Benchmark for C12H16NiS8 (P1)

Volume: measured: 12.28 Å³/atom (293 K, diffraction) | calculated: r2SCAN+rVV10 11.59 Å³/atom